Computed values

formula, symmetry, theory, mean atomic volume [Å³/atom], measured
CuO (copper(II) oxide), "P3m1, No. 156", SevenNet-0 (machine-learned potential), 11.6, CuO (C2/c): volume = 10.11 Å³/atom (diffraction)